Simulation summary

With DFT (PBEsol), we obtain for Ti2Se3 (R-3c) (+1% biaxial strain in the (0001) plane, other dimensions held) a density of states within about 0.2 eV of the Fermi level of 0.813 states/eV per atom, an energy relative to the unstrained cell of 2.205 meV/atom and a mean in-plane stress, positive in tension of 1.762 GPa. With HSE06 hybrid DFT, we obtain for Bi2S3 (R-3c) (-0.8% uniaxial strain along [0001]) (remark: without LO-TO splitting) a top optical phonon of 300 cm-1. Calculations on Li8SF6 (R-3, #148) with PET-MAD-S 1.6 (machine-learned potential) yield a bulk modulus of 49 GPa. Calculations on Sc3InN4 (Pmmn, #59) with DFT (PBEsol) yield a volume of 12 Å³/atom. With rVV10, we obtain for CrCo4 (I4/m, #87) (remark: doubtful: it includes the strain energy of another functional's geometry) an energy of formation of 0.1 eV/atom. Calculations on Mg4LiAg2 (R-3m, #166) (constrained to the Mg4PdAg2 lattice) with r2SCAN meta-GGA yield a resistivity from phonons at 300 K (in the basal plane) of 5.207 μΩ cm, a resistivity from phonons at 300 K (along c) of 9.853 μΩ cm, an electron-phonon coupling constant λ of 0.239 and an electrons' mean free path at 300 K of 21.59 nm. With rVV10, we obtain for ReNCl4 (I4, #79) (under 6 GPa) a calculated band gap of 0.7 eV. Calculations on In5SnBiSb2Te (P1, #1) with DFT (PBEsol) yield a transverse speed of sound in a polycrystal of 1.707 km/s and an elastic Debye temperature of 172.3 K. With r2SCAN+D3(BJ), we obtain for K2CdSiSe4 (I-4) a volume of 29 Å³/atom. Calculations on MnPb4 (Im-3m, #229) with HSE06 hybrid DFT yield a bulk modulus of 40 GPa. With HSEsol, we obtain for LaMn2Ge2 (Fmmm) a net moment of 1.6 μB/atom. As measured, LaMn2Ge2 (I4/mmm) has a net moment of 0.624 μB/atom (roughly, the net moment of a noncollinear order, at 10 K, by SQUID magnetometry, on a single crystal). With r2SCAN meta-GGA, we obtain for ScZrTaO6 (P42nm, #102) a lowest optical phonon at the zone centre (negative if imaginary) of 64.96 cm⁻¹. Calculations on Ca2BiSb2 (Immm, #71) with HSE06 hybrid DFT yield an energy of formation of -0.8 eV/atom. Calculations on Ba3SrPt2I2 (Pm) with DFT (PBEsol) yield a mean distance from Sr to its 4 nearest neighbours of 3.188 Å and a mean distance from Ba to its 4 nearest neighbours of 3.253 Å. With r2SCAN+D3(BJ), we obtain for YNbO4 (F-43m, #216) a volume of 32 Å³/atom. In experiments on YNbO4 (C2/c), the volume is 12.22 Å³/atom (diffraction). With MACE-MPA-0 (machine-learned potential), we obtain for Zr2VFe3 (R-3m, #166) (under 8 GPa) a volume of 14 Å³/atom. With r2SCAN meta-GGA, we obtain for Cs2SnCl3I (I4mm) a hole mass (harmonic mean over directions) of 0.248 m_e. Calculations on RbIF6 (R-3, #148) with DFT (PBEsol) yield a bulk modulus of 11 GPa. Calculations on CaAl2Ga4 (I4/mmm, #139) with BEEF-vdW yield an energy of formation of -0.1 eV/atom. With r2SCAN+D3(BJ), we obtain for In3GaSe4 (R3m) (-0.8% uniaxial strain along [11-20]) an energy relative to the unstrained cell of 0.377 meV/atom and a uniaxial stress, positive in tension of -0.537 GPa. With r2SCAN meta-GGA, we obtain for InAl3Sb2As2 (Cm) an energy of formation of -0.4 eV/atom. Calculations on Ge4CuSSe4 (R3m, #160) with MACE-MPA-0 (machine-learned potential) yield an elastic constant C44 of 3.19 GPa, a Poisson's ratio (Hill average) of 0.344, a longitudinal speed of sound in a polycrystal of 2.752 km/s, a transverse speed of sound in a polycrystal of 1.342 km/s and an elastic Debye temperature of 157.2 K. Calculations on Zr5Mo (C2/m, #12) with r2SCAN+D3(BJ)-ATM yield a volume of 22 Å³/atom. With HSE06 hybrid DFT, we obtain for Ba2TiSnSe6 (Fm-3m) (remark: doubtful) a density of states within about 0.2 eV of the Fermi level of 0.265 states/eV per atom. Calculations on TeO3 (P6322, #182) with SG4 yield an energy relative to the R-3c structure of 70.40 meV/atom. With r2SCAN meta-GGA, we obtain for Pb5CdSe6 (C2/m, #12) an energy of formation of -0.7 eV/atom. Calculations on AlTaO4 (P2/c) (on the lattice of AlVO4) with mBJ yield a calculated band gap of 5.1 eV. With HSE06 hybrid DFT, we obtain for Sn4PbSeTe4 (Cm, #8) a mean electron mass of 0.14 m_e. With r2SCAN+rVV10, we obtain for TiSTe (P-6m2, #187) a density of states within about 0.2 eV of the Fermi level of 0.639 states/eV per atom, a spin polarisation near the Fermi level of 23.47 % and a largest spin moment on one atom of 0.109 μB. Calculations on Sr2GaNbO6 (I4/m, #87) with r2SCAN meta-GGA yield an energy of formation of -3.0 eV/atom. Calculations on In2P2S2TeSe5 (P1, #1) with r2SCAN meta-GGA yield a density of 4.189 g/cm³, a mean distance to the nearest neighbour of 2.236 Å, a lattice constant a of 6.413 Å, a lattice constant b of 6.423 Å, a lattice constant c of 8.496 Å and a mean distance from Se to its nearest neighbour of 2.217 Å. Calculations on L12 FeCu3 with DFT (PBEsol) (remark: not the ground state) yield an energy of formation of 0.2 eV/atom.